DFT results

| compound | space group | case | experiment | functional | remark | result |
|---|---|---|---|---|---|---|
| YbZnSn | P63mc | (10-10) surface, 4.0 Å film | - | SOGGA | doubtful | density of states within about 0.2 eV of the Fermi energy 0.524 states/eV per atom |
| trigonal GdNiZn | P31m | - | - | PBEsol+DMFT | - | long-time d-shell moment in the paramagnet (maximum over sites) 0.046 μB; largest equal-time local magnetic moment of any d shell 0.981 μB |
| rhombohedral Mn2CrGeS6 | R3 | neutral interstitial Ge, 30-atom simulation cell, with respect to the elemental phases | - | optB88-vdW | doubtful: it includes the strain energy of another functional's geometry | ΔE_f 2.37 eV |
| rhombohedral TiTe2 | R-3m | - | TiTe2 (P-3m1): band gap = 0 eV (metallic, no gap) | mBEEF | - | calculated energy band gap 0.00 eV |